GGA-PBEsol run on InB₅PSb₅ (P3m1, No. 156) finished: density of states N(E) averaged over approximately E_F ± 0.4 eV = 0.235 states/eV per atom
GGA-PBEsol run on Pu4CeCo3 (I4/mcm) (remark: doubtful) finished: unit-cell parameter a = 10.28 Å, length of lattice vector c = 5.595 Å, density ρ = 14.54 g/cm³, average nearest-neighbor distance = 2.678 Å; vs experiment: a = 10.73, c = 5.383 Å (diffraction)
AM05 run on Mg₃ZnPb₂S₄Se₂ (P1, No. 1) (remark: doubtful: it includes the strain energy of another functional's geometry) finished: formation energy from the elements = -0.9 eV/atom
DFT-LDA run on L12 TiPd₃ (Pm3̄m, No. 221), -2% biaxial strain parallel to (111) finished: density of states N(E) averaged over approximately E_F ± 0.2 eV = 0.573 states/eV per atom, avg. Fermi velocity v_F = 2.086 10⁵ m/s, energy difference ΔE with respect to the unstrained lattice = 18.11 meV atom⁻¹, average in-plane normal stress (+ tensile, − compressive) = -10.89 GPa